GGA-PBEsol predicts that iron platinum in Pm3̄m (remark: not the ground state) has a net moment of 1.69 μB per atom. Experiment gives FePt (L1_0, P4/mmm) a saturation moment per atom of 1.7 μB (approximate value, magnetometry).
MACE-MPA-0 (machine-learned potential) gives TaWCo₃Cu in R3m (+1% (0001) biaxial strain) an energy relative to the unstrained cell of 2.907 meV/atom and a mean in-plane stress, positive in tension of 3.556 GPa.
r²SCAN gives SiO2 in P6222 (remark: doubtful: it includes the strain energy of another functional's geometry) an energy relative to the C2 structure of -36.75 meV/atom.
PET-OMat-S (machine-learned potential) gives PbCdS2 in P3m1 a volume of 30.8 Å³ per atom.
GGA-PBE gives Ge₂SiCN₄O₂ in P1 a mean electron mass of 0.59 electron masses.
r²SCAN predicts that PbSi₃C₂Ge₂ in P3m1 (remark: doubtful: it includes the strain energy of another functional's geometry) has an energy of formation of 0.25 eV per atom.
GGA-PBE predicts that SnPbTeSe in P1 has a density of 6.805 g/cm³, a mean distance to the nearest neighbour of 2.963 Å, a lattice constant a of 6.410 Å, a lattice constant b of 6.413 Å, a lattice constant c of 7.735 Å and a mean distance from the Pb site to its first shell of neighbours of 3.024 Å.
revPBE gives B3 zinc oxide a volume of 12.7 Å³ per atom. In the lab, ZnO (P63mc) shows a volume of 11.90 Å³/atom (298 K, diffraction).